## beta-Mn2V2O7, +1% biaxial strain in the (100) plane
PBE+U results
largest local spin magnetic moment μ_spin: 4.643 Bohr magnetons
strain-induced change in total energy: 0.822 meV/atom
mean in-plane stress (negative in compression): 0.979 GPa
experiment: unstrained Mn2V2O7 (alpha, triclinic, P-1): ordered moment 5.19 μB (single crystal, for Mn, 4 K, single-crystal neutron diffraction refinement)

## EuSnGe2P3 in Pmc21
PBE+U results
largest local spin magnetic moment μ_spin: 6.740 Bohr magnetons

## Hg2Cr3O8 in P4bm
PBE+U results
largest local spin magnetic moment μ_spin: 1.290 Bohr magnetons

## VCl2I2 in Cmmm, on the lattice of TaCl2I2
DFT-LDA results
largest local spin magnetic moment μ_spin: 1.068 Bohr magnetons